DFT results

formula & space group & functional & formation energy [eV/atom] & expt. \\
\hline
Sn(CO3)2 & #14 & r²SCAN & -1.50 & - \\
SrV2O5 & #59 & HSE & -2.87 & - \\
Ti7Pd11In2 & #44 & r²SCAN & -0.60 & - \\
Zr4Si4As2SeS & #129 & r²SCAN & -1.06 & - \\
W3MoC4 & P63/mmc & r²SCAN & -0.03 & - \\
KZnHTe & #186 & r2SCAN+rVV10 & -0.64 & - \\
GeNb3S6 & #167 & r2SCAN+rVV10 & -1.14 & - \\
CoNi & #129 & r²SCAN & 0.00 & - \\
SrSiN2 & #14 & r²SCAN & -1.39 & - \\
InSnS2Cl & Pnma & r2SCAN+rVV10 & -0.83 & - \\
LuTaO4 & #13 & HSE & -3.35 & - \\
KAuIn2SeS3 & P3m1 & r2SCAN+rVV10 & -0.79 & - \\
NdRhO3 & #62 & r2SCAN+rVV10 & -2.39 & - \\
Cs4Ag2VAsTe8 & #2 & r2SCAN+rVV10 & -0.65 & - \\
C14 Laves phase MgZn2 & - & r²SCAN & -0.17 & formation enthalpy -32.7 kJ/mol (MgZn2 type (C14), 298 K) \\
BaZn3O4 & Ama2 & r2SCAN+rVV10 & -1.92 & - \\
K6Nb5V5O28 & #8 & r²SCAN & -2.68 & - \\
Li4Hg16Cd13Mn2Se32 & Cmm2 & r2SCAN+rVV10 & -0.52 & - \\
Mg4B6O13 & #217 & HSE & -2.69 & - \\
Y2Tc3Ir & #194 & GGA-PBEsol & -0.38 & - \\
NbNiAg & #129 & r²SCAN & 0.05 & - \\
Ti2Fe3Si & P63/mmc & r²SCAN & -0.48 & Ti2Fe3Si (alloy, P63/mmc): formation enthalpy -335.4 kJ/mol (isoperibolic calorimetry) \\
CsTh6Ga2Al5Ge2Si9 & #187 & r²SCAN & -0.47 & - \\
LuCoB4 & Pbam & r²SCAN & -0.63 & - \\